Calculated properties

- CdInGaSe4 [I-4], -4.5% biaxial strain in the (110) plane, other dimensions held: DFT (PBE) harmonic mean of the directional hole effective masses 0.226 m_e, energy relative to the unstrained structure 29.84 meV atom⁻¹, mean in-plane normal stress in the tension-positive convention -4.046 GPa
- 2H-WSe2 [P63/mmc], -1% uniaxial strain along [1-100]: GFN1-xTB (tight binding) harmonic mean of the directional hole effective masses 0.801 m_e, energy relative to the unstrained structure 1.066 meV atom⁻¹, stress along the uniaxial loading direction (positive for tension) -1.839 GPa; vs measured: WSe2 (single layer, P63/mmc): hole mass = 0.54 m_e (monolayer, film, ARPES)
- TiSn3S8, sheet, on the lattice of ZrSn3S8: WC harmonic mean of the directional hole effective masses 0.327 m_e
- tetragonal ordered Ge0.5Si0.5O2 [#82], (110) plane strained biaxially by -1.2%: revTPSS (remark: doubtful) harmonic mean of the directional hole effective masses 4.438 m_e
- trigonal Sc3InGa2N6 [#156]: DFT (r2SCAN) harmonic mean of the directional hole effective masses 0.649 m_e
- rhombohedral magnesium metagermanate [#155], (11-20) plane strained biaxially by +0.8%: mBJ (remark: doubtful) harmonic mean of the directional hole effective masses 3.266 m_e
- Mo2SSe3 [P-6m2], +1.5% biaxial strain in the (0001) plane, other dimensions held: PBE+D3(BJ) harmonic mean of the directional hole effective masses 0.987 m_e, energy relative to the unstrained structure 6.036 meV atom⁻¹, mean in-plane normal stress in the tension-positive convention 3.424 GPa
- In6Se5S, 2D sheet, biaxial in-plane strain ε = -1%: DFT (r2SCAN) (remark: doubtful) harmonic mean of the directional hole effective masses 4.519 m_e
- ramsdellite manganese dioxide [#62], (001) plane strained biaxially by +1.5%: DFT (PBE) harmonic mean of the directional hole effective masses 1.882 m_e, maximum site-projected spin moment 2.621 μB, energy relative to the unstrained structure 4.337 meV atom⁻¹, mean in-plane normal stress in the tension-positive convention 4.670 GPa; vs measured: unstrained MnO2 (P42/mnm): ordered moment = 2.34 μB (for Mn)
- Ge2ZrTiO6 [P4mm]: RPBE harmonic mean of the directional hole effective masses 0.667 m_e
- monoclinic Ga5AlP3As3 [#8], +1% axial strain in the [100] direction: DFT (PBEsol) harmonic mean of the directional hole effective masses 0.166 m_e, energy relative to the unstrained structure 0.606 meV atom⁻¹, stress along the uniaxial loading direction (positive for tension) 0.919 GPa
- monoclinic Ge2SiN4 [#9], [010] axis strained by -3%, remaining dimensions unchanged: DFT (PBEsol) (remark: doubtful) harmonic mean of the directional hole effective masses 1.287 m_e
- rhombohedral ordered Ge0.2Si0.8C [#160], cell parameters taken from SnSi4C5: DFT (PBE) harmonic mean of the directional hole effective masses 0.546 m_e
- orthorhombic lithium orthoantimonate [#31]: TPSS harmonic mean of the directional hole effective masses 1.196 m_e
- tetragonal BaHfO2S [#123], cell parameters taken from PbHfO2S: DFT (PBEsol) (remark: doubtful) harmonic mean of the directional hole effective masses 1.546 m_e
- trigonal ordered GaP0.5As0.5 [#156]: DFT (PBEsol) harmonic mean of the directional hole effective masses 0.155 m_e
- trigonal Cu2ScGaO4 [#164]: DFT (PBE) (remark: doubtful) harmonic mean of the directional hole effective masses 1.568 m_e
- cubic InAg3Li4S4 [#215]: DFT (PBE) harmonic mean of the directional hole effective masses 1.238 m_e
- tetragonal Pb3ZrTi2O9 [#99]: optB88-vdW harmonic mean of the directional hole effective masses 0.518 m_e
- LiInSeTe [I212121], +1.5% biaxial strain in the (001) plane: DFT (PBE) harmonic mean of the directional hole effective masses 0.394 m_e, energy relative to the unstrained structure 1.184 meV atom⁻¹, mean in-plane normal stress in the tension-positive convention 0.433 GPa
- In7GaP6As2 [Pm]: DFT (LDA) harmonic mean of the directional hole effective masses 0.079 m_e
- rhombohedral ScSbSe2Te [#160]: r²SCAN+rVV10 harmonic mean of the directional hole effective masses 0.671 m_e
- monoclinic LiBiI4 [#12]: PBE+D3(BJ) (remark: doubtful) harmonic mean of the directional hole effective masses 2.596 m_e
- CdSc2Te4 [I-4], -3% uniaxial strain along [001]: DFT (r2SCAN) harmonic mean of the directional hole effective masses 1.996 m_e, energy relative to the unstrained structure 1.343 meV atom⁻¹, stress along the uniaxial loading direction (positive for tension) -0.343 GPa